[SevenNet-0 (machine-learned potential)] rhombohedral GeMg2O6Si in R3: lowest q = 0 optical phonon frequency ν_opt (minus sign if imaginary) = 222.6 1/cm
[DFT (PBEsol)] V2MoRu in Fm-3m: lowest q = 0 optical phonon frequency ν_opt (minus sign if imaginary) = 200.9 1/cm
[PET-MAD-S 1.6 (machine-learned potential)] gamma-CuBr in F-43m, +1% biaxial strain in the (111) plane: lowest q = 0 optical phonon frequency ν_opt (minus sign if imaginary) = 130.3 1/cm
[DFT (PBEsol)] cubic Ag2O in Pn-3m: lowest q = 0 optical phonon frequency ν_opt (minus sign if imaginary) = 41.55 1/cm
[DFT (PBEsol)] γ-Ge3N4 in Fd-3m: lowest q = 0 optical phonon frequency ν_opt (minus sign if imaginary) = 150.0 1/cm, average electronic part of the relative permittivity = 6.861, long-wavelength index of refraction (isotropic average) = 2.619, birefringence n_∥ − n_⊥ relative to the optic axis = 0.000 [expt.: refractive index 2.4 (Brillouin scattering combined with laser ultrasonics)]
[PET-OMat-S (machine-learned potential)] rhombohedral Cd7Se2Te5 in R3m: lowest q = 0 optical phonon frequency ν_opt (minus sign if imaginary) = 16.83 1/cm
[DFT (PBE)] tetragonal ordered Hg0.5Zn0.5Te in P-4m2: lowest q = 0 optical phonon frequency ν_opt (minus sign if imaginary) = 29.73 1/cm
[r2SCAN meta-GGA] CdHgTe2 in P-4m2: lowest q = 0 optical phonon frequency ν_opt (minus sign if imaginary) = 23.05 1/cm
[r2SCAN meta-GGA] zinc-blende InP in F-43m, +3.6% shear strain between [110] and [001]: lowest q = 0 optical phonon frequency ν_opt (minus sign if imaginary) = 292.0 1/cm
[MACE-MPA-0 (machine-learned potential)] GeSi3 in P3m1: lowest q = 0 optical phonon frequency ν_opt (minus sign if imaginary) = 116.0 1/cm
[DFT (PBEsol)] Ga2GeTe4, nanosheet: lowest q = 0 optical phonon frequency ν_opt (minus sign if imaginary) = -37.07 1/cm
[DFT-LDA] 2H-CuGaO2 in P63/mmc, +1.6% biaxial strain in the (0001) plane: lowest q = 0 optical phonon frequency ν_opt (minus sign if imaginary) = 50.48 1/cm
[DFT (PBEsol)] tetragonal CsF4Ga in I-4m2 (remark: doubtful): lowest q = 0 optical phonon frequency ν_opt (minus sign if imaginary) = -52.62 1/cm
[MEAM (force field)] orthorhombic Ni3Pt5 in Cmm2: lowest q = 0 optical phonon frequency ν_opt (minus sign if imaginary) = 93.03 1/cm
[SevenNet-0+D3(BJ) (machine-learned potential)] rhombohedral Al2BaHfO6 in R32: lowest q = 0 optical phonon frequency ν_opt (minus sign if imaginary) = -239.5 1/cm
[MACE-MPA-0 (machine-learned potential)] orthorhombic CCd3S in Pmmm (remark: doubtful: it relaxed to a cell whose proportions differ from the given one's by over 8%): lowest q = 0 optical phonon frequency ν_opt (minus sign if imaginary) = -75.08 1/cm